Computed values

Calculations on lanthanum aluminum oxide in I4/mcm with SevenNet-0 (machine-learned potential) yield a wavenumber of the lowest-lying optical phonon at the Brillouin zone centre (negative if imaginary) of -54.74 cm^-1. Calculations on ordered Mg0.5Hg0.5Se in P3m1 (-0.75% uniaxial strain parallel to [1-100]) with PBEsol yield a wavenumber of the lowest-lying optical phonon at the Brillouin zone centre (negative if imaginary) of 30.67 cm^-1. With PBEsol, we obtain for wurtzite gallium monoarsenide in P63mc (-0.75% uniaxial strain parallel to [0001]) a wavenumber of the lowest-lying optical phonon at the Brillouin zone centre (negative if imaginary) of 51.61 cm^-1. With PET-MAD-S 1.6 (machine-learned potential), we obtain for rock-salt ScN in Fm-3m (-2.25% biaxial strain in the (001) plane, other dimensions held) a wavenumber of the lowest-lying optical phonon at the Brillouin zone centre (negative if imaginary) of 359.2 cm^-1. Calculations on Ga4AlP2Sb3 in R3m with PET-OMat-S (machine-learned potential) yield a wavenumber of the lowest-lying optical phonon at the Brillouin zone centre (negative if imaginary) of 35.50 cm^-1. With PBE, we obtain for ReO3-type tungstic oxide (+1.2% uniaxial strain parallel to [111]) (remark: doubtful) a wavenumber of the lowest-lying optical phonon at the Brillouin zone centre (negative if imaginary) of -312.3 cm^-1. Calculations on Zn6HgTe7 in R3m with Stillinger-Weber (force field) yield a wavenumber of the lowest-lying optical phonon at the Brillouin zone centre (negative if imaginary) of 21.05 cm^-1. With PBEsol, we obtain for SiGe in Pmma (at 6 GPa) a wavenumber of the lowest-lying optical phonon at the Brillouin zone centre (negative if imaginary) of 76.86 cm^-1. With PBE, we obtain for NiAs-type molybdenum mononitride in P63/mmc a wavenumber of the lowest-lying optical phonon at the Brillouin zone centre (negative if imaginary) of 127.3 cm^-1. Calculations on half-Heusler LuNiSb with LDA yield a wavenumber of the lowest-lying optical phonon at the Brillouin zone centre (negative if imaginary) of 167.3 cm^-1. Calculations on 3R-molybdenum(IV) selenide in R3m ((0001)-plane biaxial strain: -0.75%) with GFN1-xTB (tight binding) (remark: doubtful: it relaxed to a cell whose proportions differ from the given one's by over 8%) yield a wavenumber of the lowest-lying optical phonon at the Brillouin zone centre (negative if imaginary) of 132.8 cm^-1. Calculations on InBi in Pmmn (-3% biaxial strain in the (001) plane, other dimensions held) with PET-OMAD-S (machine-learned potential) yield a wavenumber of the lowest-lying optical phonon at the Brillouin zone centre (negative if imaginary) of 16.20 cm^-1. Calculations on BaAuTeF in P4/nmm with PBE+D3(BJ) yield a wavenumber of the lowest-lying optical phonon at the Brillouin zone centre (negative if imaginary) of -26.95 cm^-1. With PBEsol, we obtain for RbLiS2 in P3m1 a wavenumber of the lowest-lying optical phonon at the Brillouin zone centre (negative if imaginary) of -127.3 cm^-1. Calculations on MgCd2ZnS4 in P3m1 (-3.6% uniaxial strain parallel to [11-20]) with PBEsol yield a wavenumber of the lowest-lying optical phonon at the Brillouin zone centre (negative if imaginary) of 33.85 cm^-1, a mean electronic dielectric constant ε∞ of 5.623 and a polarization-averaged long-wavelength refractive index of 2.371. With MACE-MPA-0 (machine-learned potential), we obtain for Fe6Zn2BN in P4/mmm a wavenumber of the lowest-lying optical phonon at the Brillouin zone centre (negative if imaginary) of 89.71 cm^-1. Calculations on KInH2O2 in Amm2 with SevenNet-l3i5 (machine-learned potential) yield a wavenumber of the lowest-lying optical phonon at the Brillouin zone centre (negative if imaginary) of -349.0 cm^-1. With PBEsol, we obtain for tetragonal PbTiO3 in P4mm (at 2.5 GPa) a wavenumber of the lowest-lying optical phonon at the Brillouin zone centre (negative if imaginary) of 74.31 cm^-1, a mean electronic dielectric constant ε∞ of 7.594 and a polarization-averaged long-wavelength refractive index of 2.756. Experiment gives PbTiO3 (P4mm) at ambient pressure an electronic permittivity of 6.25 and a refractive index of 2.668 (ceramic, at 633 nm, 300 K, ellipsometry). With optB88-vdW, we obtain for NbP in I41md a wavenumber of the lowest-lying optical phonon at the Brillouin zone centre (negative if imaginary) of 173.8 cm^-1. Calculations on wurtzite silver monobromide in P63mc with PBEsol yield a wavenumber of the lowest-lying optical phonon at the Brillouin zone centre (negative if imaginary) of 16.76 cm^-1. Calculations on magnesium telluride in P63mc with PBEsol yield a wavenumber of the lowest-lying optical phonon at the Brillouin zone centre (negative if imaginary) of 28.57 cm^-1 and a mean electronic dielectric constant ε∞ of 5.585. With PBEsol, we obtain for tetragonal lithium indate ((100)-plane biaxial strain: +3.6%) a wavenumber of the lowest-lying optical phonon at the Brillouin zone centre (negative if imaginary) of 66.90 cm^-1, a mean electronic dielectric constant ε∞ of 4.440 and a polarization-averaged long-wavelength refractive index of 2.107. Calculations on HfWCSi in R3m with PET-MAD-S 1.6 (machine-learned potential) yield a wavenumber of the lowest-lying optical phonon at the Brillouin zone centre (negative if imaginary) of 120.9 cm^-1. Calculations on cubic CaNbO3 with PBEsol yield a wavenumber of the lowest-lying optical phonon at the Brillouin zone centre (negative if imaginary) of -88.58 cm^-1. Calculations on trisodium arsenide in P63/mmc with PBEsol yield a wavenumber of the lowest-lying optical phonon at the Brillouin zone centre (negative if imaginary) of 59.93 cm^-1. Calculations on PbMgSeTe in P3m1 with MACE-MPA-0 (machine-learned potential) yield a wavenumber of the lowest-lying optical phonon at the Brillouin zone centre (negative if imaginary) of 24.57 cm^-1. Calculations on SnCdSSe in R3m (with the lattice vectors of SnGeSSe) with r2SCAN yield a wavenumber of the lowest-lying optical phonon at the Brillouin zone centre (negative if imaginary) of 46.84 cm^-1. Calculations on NbMo in Cmmm (+1.5% shear strain between [010] and [100]) with PBE yield a wavenumber of the lowest-lying optical phonon at the Brillouin zone centre (negative if imaginary) of 190.0 cm^-1. Calculations on BaAg2TiSe4 in I222 with PET-MAD-S 1.6 (machine-learned potential) yield a wavenumber of the lowest-lying optical phonon at the Brillouin zone centre (negative if imaginary) of 31.28 cm^-1. Calculations on wurtzite aluminium nitride (with the lattice vectors of GaN) with PET-OMat-S+D3(BJ) (machine-learned potential) yield a wavenumber of the lowest-lying optical phonon at the Brillouin zone centre (negative if imaginary) of 236.6 cm^-1. Calculations on In6SbAs2P3 in P31m ((0001)-plane biaxial strain: +2%) with GFN1-xTB (tight binding) yield a wavenumber of the lowest-lying optical phonon at the Brillouin zone centre (negative if imaginary) of 27.36 cm^-1. With MACE-MPA-0 (machine-learned potential), we obtain for NaCa2Nb3O10 in P4/mmm a wavenumber of the lowest-lying optical phonon at the Brillouin zone centre (negative if imaginary) of -110.2 cm^-1.